Calculated properties

Q: What does PET-OMat-S (machine-learned potential) give for Fe3Co2Mn (P4/mmm)?
A: The c44 is 120.1 GPa.

Q: What does rev-vdW-DF2 give for YbGeBiCl (R3m)?
A: The heat of formation is -1.03 eV atom⁻¹.

Task: estimate the PET-OMat-S (machine-learned potential) result for α-CdSO4 (+1% biaxial strain in the (100) plane).
Answer: average volume per atom 13.2 Å3/atom
In experiments on unstrained CdSO4 (Pmn21), the volume is 12.12 Å³/atom (diffraction).

Task: estimate the DFT-PBE result for hcp Sn (P6_3/mmc).
Answer: wavenumber of the lowest-lying optical phonon at the Brillouin zone centre (negative if imaginary) 16.75 cm-1

Task: estimate the WC result for ε-TiH2 (I4/mmm) (-1% biaxial strain in the (110) plane).
Answer: electronic DOS in a window of about ±0.2 eV centered on the Fermi energy 0.336 states/eV per atom and average Fermi velocity 2.625 10⁵ m/s

Task: estimate the rev-vdW-DF2 result for Ta2CN (P3m1) (-1% biaxial strain in the (0001) plane).
Answer: electronic DOS in a window of about ±0.2 eV centered on the Fermi energy 0.568 states/eV per atom and average Fermi velocity 3.569 10⁵ m/s

Q: What does MACE-MPA-0 (machine-learned potential) give for Pt3PdSi4 (Pm) (+2% biaxial strain in the (010) plane)?
A: The elastic strain energy is 8.182 meV per atom and the average of the two in-plane principal stresses (tension taken as positive) is 4.262 GPa.

Task: estimate the BLYP result for HfZr3 (P63/mmc).
Answer: calculated band gap 0.00 eV